With DFT-r2SCAN, we obtain for PdBaGe₂ (R3̄m) a shear modulus μ of 22.7 GPa, a Young's modulus (Y) of 61.1 GPa, a Poisson ratio of 0.35, a crystal density of 6.75 g/cm^3, a modulus of hydrostatic compression of 65.9 GPa and a universal anisotropy index A^U of 7.3. Calculations on Sc2MnZn3 (P63/mmc) with DFT-r2SCAN yield a shear modulus μ of 54.7 GPa, a Young's modulus (Y) of 135 GPa, a Poisson ratio of 0.24, a crystal density of 5.61 g/cm^3, a modulus of hydrostatic compression of 86.4 GPa and a universal anisotropy index A^U of 0.04. Experiment gives CrB2 (AlB2 type, P6/mmm) a density of 5.16 g/cm³ (X-ray density). Experiment gives CrB2 (P6/mmm) a shear modulus of 175 GPa (single crystal, 300 K, rectangular parallelepiped resonance), a Young's modulus of 540 GPa, a Poisson's ratio of 0.206 (single crystal, 300 K, rectangular parallelepiped resonance) and a bulk modulus of 240.2 GPa (single crystal, 300 K, rectangular parallelepiped resonance). With DFT-r2SCAN, we obtain for chromium diboride (CrB₂) (P6₃/mmc) a shear modulus μ of 252 GPa, a Young's modulus (Y) of 583 GPa, a Poisson ratio of 0.16, a crystal density of 5.26 g/cm^3, a modulus of hydrostatic compression of 285 GPa and a universal anisotropy index A^U of 0.02. With r2SCAN+rVV10, we obtain for Hf(SO₄)₂·4H₂O (Fddd) a shear modulus μ of 25.6 GPa, a Young's modulus (Y) of 69.0 GPa, a Poisson ratio of 0.35, a crystal density of 3.63 g/cm^3, a modulus of hydrostatic compression of 64.2 GPa and a universal anisotropy index A^U of 4.3. Calculations on Al₂Y₇Te₂ (Imm2) with DFT-r2SCAN yield a shear modulus μ of 31.4 GPa, a Young's modulus (Y) of 79.8 GPa, a Poisson ratio of 0.27, a crystal density of 4.90 g/cm^3, a modulus of hydrostatic compression of 58.2 GPa and a universal anisotropy index A^U of 0.68. With r2SCAN+rVV10, we obtain for URb₂Se₃S (Immm) a shear modulus μ of 12.1 GPa, a Young's modulus (Y) of 32.2 GPa, a Poisson ratio of 0.33, a crystal density of 4.78 g/cm^3, a modulus of hydrostatic compression of 30.4 GPa and a universal anisotropy index A^U of 8.4. With DFT-r2SCAN, we obtain for TaScN₂ (R3m) a shear modulus μ of 196 GPa, a Young's modulus (Y) of 478 GPa, a Poisson ratio of 0.22, a crystal density of 9.68 g/cm^3, a modulus of hydrostatic compression of 283 GPa and a universal anisotropy index A^U of 0.15. With DFT-r2SCAN, we obtain for Co₄LaGe₄ (I4/m) a shear modulus μ of 50.2 GPa, a Young's modulus (Y) of 131 GPa, a Poisson ratio of 0.31, a crystal density of 7.87 g/cm^3, a modulus of hydrostatic compression of 114 GPa and a universal anisotropy index A^U of 1.7.